We ran GGA-PBE on CoSi in #59 and found that its volume is 11.2 Å³ per atom.

When Sr2TaSnO6 in P4/mmm (at 5 GPa) is calculated with r²SCAN, the volume is 13.1 Å³ per atom.

We ran PBE+U on FeV2P2O10 in #14 and found that its volume is 11.9 Å³ per atom.

We ran GGA-PBEsol on Zn2AsBr in #156 and found that its volume is 24.9 Å³ per atom.

When Fe in #139 (+1.6% uniaxial strain along [100]) is calculated with SevenNet-0 (machine-learned potential), the volume is 10.8 Å³ per atom. Measurements on unstrained Fe (Im-3m) find a volume of 11.78 Å³/atom (298 K, diffraction).

We ran PBE+D3(BJ) on Bi2Se3 in Pnma (-2.4% biaxial strain in the (010) plane) and found that its volume is 26.6 Å³ per atom. As measured, unstrained Bi2Se3 (Pnma) has a volume of 28.11 Å³/atom (diffraction).

When LiPd4AuAl2 in R-3m is calculated with GGA-PBEsol, the volume is 14.1 Å³ per atom.

When HTaO3 in #167 (at 4 GPa) is calculated with GGA-PBEsol, the volume is 8.7 Å³ per atom.

When Cd2BeSe3 in #156 is calculated with PET-OMAD-S (machine-learned potential), the volume is 24.2 Å³ per atom.

When Zn2SnSiO6 in R3 is calculated with GGA-PBEsol, the volume is 10.2 Å³ per atom.

When cubic perovskite CaMoO3 in #221 (at 3 GPa) is calculated with PW91, the volume is 12.1 Å³ per atom. Measurements on CaMoO3 (Pnma) at ambient pressure find a volume of 11.84 Å³/atom (diffraction).

When ordered Ga0.5Al0.5Sb in #115 (at 1 GPa) is calculated with GGA-PBE, the volume is 29.5 Å³ per atom.

We ran MACE-MPA-0 (machine-learned potential) on Zr2VRu3Si3 in #38 (-1.2% biaxial strain in the (001) plane) and found that its volume is 15.1 Å³ per atom.

When GaN in #194 is calculated with CHGNet 0.3.0 (machine-learned potential), the volume is 9.9 Å³ per atom. In the lab, GaN (P63mc) shows a volume of 11.52 Å³/atom (diffraction).

We ran r²SCAN on wurtzite AlSb and found that its volume is 29.6 Å³ per atom. Measurements on AlSb (F-43m) find a volume of 28.86 Å³/atom (diffraction).

We ran SevenNet-l3i5 (machine-learned potential) on zinc-blende GaAs in F-43m and found that its volume is 23.8 Å³ per atom. In the lab, GaAs (F-43m) shows a volume of 22.59 Å³/atom (diffraction).